DFT results

Rh12ZrHfTi2 in I4/mmm, No. 139, on the lattice of Sc2HfZrRh12 by GGA-PBEsol → near-Fermi-level density of states (DOS, window half-width ≈ 0.4 eV) 0.945 states/eV per atom
GaRhHf in Pnma, No. 62 by GGA-PBEsol → mass per unit volume 11.92 g/cm^3, average nearest-neighbor distance 2.587 Å, lattice parameter along the a axis 6.397 Å, b 4.150 Å, unit cell dimension c 7.370 Å, average Hf-site bond length (16 nearest neighbors) 3.082 Å
UCu2P2 in P-3m1, +1.5% biaxial strain in the (10-10) plane by HSE06 hybrid DFT → calculated band gap 0.00 eV
CrTa11 in Cmmm, No. 65, at 12 GPa by GGA-PBEsol → near-Fermi-level density of states (DOS, window half-width ≈ 0.4 eV) 1.188 states/eV per atom
antimony trioxide in Pmmn, No. 59 by optB88-vdW → volume per atom 16.7 A^3/atom; vs expt.: Sb2O3 (Fd-3m): volume = 17.17 Å³/atom (diffraction)
Zn3P2O8 in P-1, No. 2 by MACE-MPA-0 (machine-learned potential) → volume per atom 11.8 A^3/atom; vs expt.: Zn3P2O8 (C2/c): volume = 12.80 Å³/atom (diffraction)
InFeGd3 in Pm-3m, No. 221 by r2SCAN meta-GGA (remark: doubtful) → ΔHf 0.01 eV per atom
MgCaPH in R-3m, No. 166 by r2SCAN meta-GGA → lowest q = 0 optical phonon frequency ν_opt (minus sign if imaginary) 126.5 cm^-1
Ag3Ge in Pm-3m, No. 221 by HSE06 hybrid DFT → calculated band gap 0.00 eV
Y2Co5Sb2 in P4/mmm by MS-PBEl → near-Fermi-level density of states (DOS, window half-width ≈ 0.2 eV) 0.489 states/eV per atom, spin polarization near the Fermi level -13.52 %, highest spin moment of any atom 1.781 μB
TaNa3Se4 in I-42m, No. 121 by GAM → elastic stiffness constant C33 23.16 GPa, elastic stiffness constant C44 6.12 GPa, ν_VRH 0.372, longitudinal sound velocity vl (polycrystalline) 2.704 km s⁻¹, transverse sound velocity vt of the polycrystalline aggregate 1.221 km s⁻¹, ΘD (elastic) 126.8 K
Al4GaAsSb4 in Imm2, No. 44 by GGA-PBEsol → effective mass of electrons 0.08 m_0